* AuAsTe4 in C2/m, No. 12, at p = 3 GPa: r2SCAN lattice constant a 12.61 Å, cell length b 4.182 Å, unit-cell edge length c 7.083 Å, density 8.365 g/cm^3, average nearest-neighbor distance ⟨dNN⟩ 2.829 Å, minimum first-shell distance around Te 2.806 Å
* B2 MnPd in Pm-3m, No. 221, (001) biaxial strain, ε = -1.2%: HSE06 (remark: not the ground state) calculated E_gap 0.00 eV; vs lab value: unstrained MnPd (P4/mmm): band gap 0 eV (metallic, no gap)
* Nb8In in Fmmm: SevenNet-l3i5 (machine-learned potential) bulk modulus B0 162 GPa
* YTiB4 in P6/mmm, No. 191: HSE06 calculated E_gap 0.00 eV
* CsCl-type cesium iodide, at p = 2 GPa: vdW-DF atomic volume 44.6 Å^3/atom; vs lab value: CsI (Pm-3m) at ambient pressure: volume 47.62 Å³/atom (diffraction)
* TiSiC2 in R3m, No. 160: PBEsol hole effective mass (harmonic mean over directions) 1.370 m_e, VRH shear modulus G 64.44 GPa, Young's modulus (Voigt–Reuss–Hill average) 173.6 GPa, elastic modulus C11 348.7 GPa, elastic modulus C12 112.8 GPa
* Tl2PdHgCl6 in C2/m: r2SCAN minimum first-shell distance around Hg 2.318 Å, distance from Hg to its farthest first-shell neighbor 2.318 Å
* InGa3P2As2 in Amm2, No. 38: PBEsol (remark: without LO-TO splitting) highest phonon wavenumber at q = 0 (without LO–TO splitting) 343 cm^-1
* InAl5As3P3 in P3m1, No. 156, -3% (0001) biaxial strain, out-of-plane dimension fixed: HSE06 lowest Γ-point phonon frequency excluding acoustic modes (imaginary reported as negative) 37.40 cm^-1
* InSn in Pmmn, No. 59: SG4 (remark: doubtful) average Fermi velocity 9.594 10⁵ m/s
* Ba4TlIn3Sb4 in Cm: LDA (remark: doubtful: it includes the strain energy of another functional's geometry) formation energy referenced to the P63mc phases of BaTlSb and BaInSb 1.095 meV/atom
* ZrPt2S2Se4 in P3m1, No. 156: vdW-DF2 atomic volume 24.8 Å^3/atom